{"compound": "molybdenum mononitride", "space_group": "P63/mmc", "system": "on the lattice of NbN", "method": "PBE", "average nearest-neighbor distance [Å]": 2.214, "average nearest-neighbor distance at the 6-coordinate Mo site [Å]": 2.214}
{"compound": "CrBi2S2Te2", "system": "ultrathin sheet, +3% biaxial strain in its plane", "method": "PBE", "total magnetic moment per atom [Bohr magnetons per atom]": 0.57}
{"compound": "Ca5Ni17Ge8", "space_group": "Amm2", "method": "PBE", "heat of formation [eV atom⁻¹]": -0.43}
{"compound": "Ta3Nb4VN8", "space_group": "Cm", "system": "-1.2% biaxial strain in the (001) plane", "method": "PBEsol", "volume [Å3/atom]": 10.2}
{"compound": "ordered Sc0.6In0.4N", "space_group": "R-3m", "system": "-3% biaxial strain in the (0001) plane", "method": "PBEsol", "theoretical E_gap [eV]": 0.84}
{"compound": "Mn2Fe5Ni", "space_group": "Amm2", "method": "PET-OMat-S (machine-learned potential)", "remark": "without LO-TO splitting", "highest phonon wavenumber at q = 0 (without LO–TO splitting) [cm⁻¹]": 304}
{"compound": "Ba2SbNbO6", "space_group": "P4/mmm", "method": "PBE", "volume [Å3/atom]": 15.6}
{"compound": "B1 magnesium sulfide", "system": "-1% uniaxial strain along [001]", "method": "PBEsol", "remark": "without LO-TO splitting", "highest phonon wavenumber at q = 0 (without LO–TO splitting) [cm⁻¹]": 269, "measured": "unstrained MgS (Fm-3m): highest zone-centre phonon = 240 cm⁻¹ (infrared spectroscopy)"}
{"compound": "Co3Al", "space_group": "P-6m2", "method": "PBEsol", "volume [Å3/atom]": 11.1}
{"compound": "AuO2F6", "space_group": "P-1", "system": "-1% uniaxial strain along [100]", "method": "rev-vdW-DF2", "E_strained − E_unstrained [meV per atom]": 0.186, "uniaxial stress (+ tensile, − compressive) [GPa]": -0.209}
{"compound": "WHf4C5", "space_group": "R-3m", "method": "SevenNet-0 (machine-learned potential)", "compression modulus [GPa]": 270}
{"compound": "cubic perovskite cesium cadmium fluoride", "method": "LDA", "volume [Å3/atom]": 16.9}
{"compound": "ordered In0.6Ga0.4N", "space_group": "R3m", "method": "PBE", "volume [Å3/atom]": 14.3}
{"compound": "B1 lead telluride", "system": "+2.4% biaxial strain in the (111) plane", "method": "HSE06", "theoretical E_gap [eV]": 0.69, "measured": "unstrained PbTe (Fm-3m): band gap = 0.3 eV (298 K)"}
{"compound": "GaInPSb", "space_group": "R3m", "system": "-0.8% uniaxial strain along [0001]", "method": "PBEsol", "E_strained − E_unstrained [meV per atom]": 0.587, "uniaxial stress (+ tensile, − compressive) [GPa]": -0.832}
{"compound": "Sr3CrN3", "space_group": "P63/m", "system": "+1% uniaxial strain along [0001]", "method": "PBE", "volume [Å3/atom]": 19.9}
{"compound": "ScTaPd2Sn2", "space_group": "R3m", "method": "PBE", "heat of formation [eV atom⁻¹]": -0.56}
{"compound": "Na2Bi2SO3", "space_group": "Imm2", "system": "at 4 GPa", "method": "MACE-MPA-0 (machine-learned potential)", "volume [Å3/atom]": 18.7}
{"compound": "PbZrO3", "space_group": "P4mm", "system": "+1% biaxial strain in the (001) plane", "method": "rev-vdW-DF2", "conduction-band effective mass [m0]": 0.32}
{"compound": "CrCoAs2", "space_group": "Pmc21", "method": "SCAN", "N(E) within ~0.2 eV of EF [states/eV per atom]": 0.351, "degree of spin polarisation around EF [%]": -35.05, "largest on-site spin moment [Bohr magnetons]": 2.549}
{"compound": "MnFe2Pt", "space_group": "P3m1", "method": "SevenNet-0 (machine-learned potential)", "heat of formation [eV atom⁻¹]": 0.11}
{"compound": "Zn3S2Se", "space_group": "P3m1", "system": "+2% biaxial strain in the (0001) plane", "method": "PBEsol", "strain along the (0001) plane normal [%]": -1.246}
{"compound": "manganese titanate-II", "system": "at 2 GPa", "method": "BLYP", "largest on-site spin moment [Bohr magnetons]": 4.247, "measured": "MnTiO3 (R3c) at ambient pressure: ordered moment = 3.9 μB (for Mn, 2 K, neutron diffraction)"}
{"compound": "PtMo3Se5Te3", "space_group": "P3m1", "method": "rev-vdW-DF2", "heat of formation [eV atom⁻¹]": -0.36}
{"compound": "Au3CuSn4", "space_group": "C2/m", "system": "+2% biaxial strain in the (001) plane, other dimensions held", "method": "PBEsol", "N(E) within ~0.2 eV of EF [states/eV per atom]": 0.344, "E_strained − E_unstrained [meV per atom]": 9.574, "half-trace of the in-plane stress tensor (compression negative) [GPa]": 3.575}
{"compound": "L12 Ag3In", "system": "at 15 GPa", "method": "CHGNet 0.3.0 (machine-learned potential)", "lowest q = 0 optical phonon frequency ν_opt (minus sign if imaginary) [cm⁻¹]": 107.1}
{"compound": "Mg6AuSb", "space_group": "Amm2", "method": "LDA", "remark": "doubtful", "N(E) within ~0.2 eV of EF [states/eV per atom]": 0.331}
{"compound": "Ba2ZrTiO6", "space_group": "Fm-3m", "system": "at 7.5 GPa", "method": "PBE", "lowest q = 0 optical phonon frequency ν_opt (minus sign if imaginary) [cm⁻¹]": 110.6, "⟨ε∞⟩": 5.602, "long-wavelength index of refraction (isotropic average)": 2.367, "Δn (ne − no)": 0.000}
{"compound": "Pt2Ni2SiGe3", "space_group": "Pm", "system": "+1.5% biaxial strain in the (010) plane", "method": "SevenNet-0 (machine-learned potential)", "volume [Å3/atom]": 14.9}
{"compound": "Sn2Ge2SSe3", "space_group": "Pm", "method": "rVV10", "volume [Å3/atom]": 26.2}
{"compound": "barium chromate(V)", "space_group": "R-3m", "method": "PBE", "volume [Å3/atom]": 16.2, "measured": "volume = 15.74 Å³/atom (diffraction)"}
{"compound": "CdI2-type magnesium bromide", "space_group": "P-3m1", "method": "PBE+D3(BJ)", "low-frequency dielectric constant": 6.2}